Formula & Symmetry & System & expt. & Functional & Remark & Computed smallest valence-to-conduction band gap at the same k-point [eV] \\
\hline
SrMgOS & R3m & at 12 GPa & - & GGA-PBEsol & - & 2.352 \\
La2FeTiS6 & Fm-3m & at 4.5 GPa & - & r²SCAN & - & 0.586 \\
C2SiTi & P63mc, hexagonal & - & - & TPSS & - & 1.170 \\
Ca2F6Mg2O & Pmmn, orthorhombic & -2% biaxial strain in the (001) plane & - & HSE06@PBE & - & 6.607 \\
alpha-Ga4GeO8 & C2/m, monoclinic & - & - & GGA-PBE & - & 2.353 \\
Al3GaSb4 & P-43m, cubic & at 3 GPa & - & B3LYP & - & 1.874 \\
layered hexagonal AlN & P63/mmc, hexagonal & - & AlN (F-43m): smallest direct gap 5.93 eV (film, spectroscopic ellipsometry) & HSE06@PBE & - & 4.715 \\
AsO6Pb2Ta & Amm2, orthorhombic & on the lattice of Pb2SbTaO6 & - & HSE06@PBE & - & 2.422 \\
SiSn & P63mc & - & - & HSE06@PBE & - & 0.689 \\
NNb & I41md, tetragonal & - & - & GGA-PBE & - & 0.652 \\
alpha-ClCs & - & +1% biaxial strain in the (111) plane, other dimensions held & unstrained ClCs (Pm-3m): band gap 8.1 eV & PBE0@PBE & - & 7.442 \\
Au4NF & P-43m & at 2.5 GPa & - & B3LYP & - & 1.147 \\
galena (PbS) & - & +0.5% biaxial strain in the (001) plane & unstrained PbS (rocksalt, Fm-3m): smallest direct gap 0.41 eV (300 K, direct) & HSE06@PBE & - & 0.889 \\
cubic perovskite O3PbSn & Pm-3m, cubic & at 6 GPa & O3PbSn (Fd-3m) at ambient pressure: band gap 2.8 eV (powder, UV-vis diffuse reflectance) & GGA-PBEsol & - & 2.948 \\
B3 MgS & - & +0.75% uniaxial strain along [111] & - & r²SCAN & - & 4.103 \\
AgAlTe2 & I-42d & on the lattice of AgGaTe2 & unstrained AgAlTe2 (I-42d): band gap 2.27 eV (300 K, room-temperature measurement quoted from Tell et al.) & r²SCAN & - & 1.686 \\
SeTeZn2 & P3m1, trigonal & - & ZnSe0.5Te0.5 (alloy, F-43m): band gap 2.3 eV & revPBE & - & 0.518 \\
rutile O2Ti & - & at 3 GPa & O2Ti (rutile, P42/mnm) at ambient pressure: smallest direct gap 3.2 eV & PBE0 & - & 4.093 \\
cubic CsSnBr3 & Pm-3m & -1% uniaxial strain along [110] & - & GGA-PBEsol & - & 0.567 \\
Hf3N4 & I-43d, cubic & - & Hf3N4 (cubic (c-Hf3N4), I-43d): band gap 1.8 eV & PBE0 & - & 3.698 \\
Al2LaO6Y & I-42m, tetragonal & - & - & GGA-PBE & - & 3.631 \\
AlAs2GaIn2P2 & Pmm2, orthorhombic & - & - & r²SCAN & - & 1.191 \\
BaO6SnSrTi & F-43m, cubic & at 5 GPa & - & HSE & - & 4.951 \\
N2ScY & P3m1, trigonal & on the lattice of ScInN2 & - & LDA (VWN) & - & 2.772 \\
rhombohedral BaO3Ti & - & -3% biaxial strain in the (0001) plane & unstrained BaO3Ti (tetragonal, P4mm): smallest direct gap 3.13 eV (single crystal, 298 K, from k^2 extrapolation, optical absorption edge) & GLLB-SC & - & 4.096 \\
Cs4InP4V & I222, orthorhombic & +4.5% shear strain between [010] and [100] & - & r2SCAN0 & doubtful: the step to a band edge, which was taken from another method's bands, may not hold here & 2.266 \\
Li4O6TaY & C2, monoclinic & +2.4% uniaxial strain along [100] & - & PBE0@PBE & - & 6.596 \\
Ca4Nb2O9 & P-3m1, trigonal & - & - & r²SCAN & - & 3.574 \\
NaTaO3 & R3c & - & NaTaO3 (perovskite, Pnma): band gap 4.0 eV (powder, solid-state synthesis at 850 °C) & GGA-PBEsol & - & 2.691 \\
AlGaO3 & R3, rhombohedral & +2% biaxial strain in the (0001) plane & AlGaO3 (alloy, R-3c): band gap 6.45 eV (film, XPS energy-loss onset) & HSE06@PBE & - & 5.346 \\
Ge2STe & R3m & +1% biaxial strain in the (10-10) plane & - & HSE06@PBE & - & 0.571 \\
CuGaSSe & Cc & +1.5% biaxial strain in the (001) plane & unstrained CuGaSSe (I-42d): optical gap 1.92 eV (temperature not clearly stated, probably 77 K, absorption) & GGA-PBE & - & 0.275 \\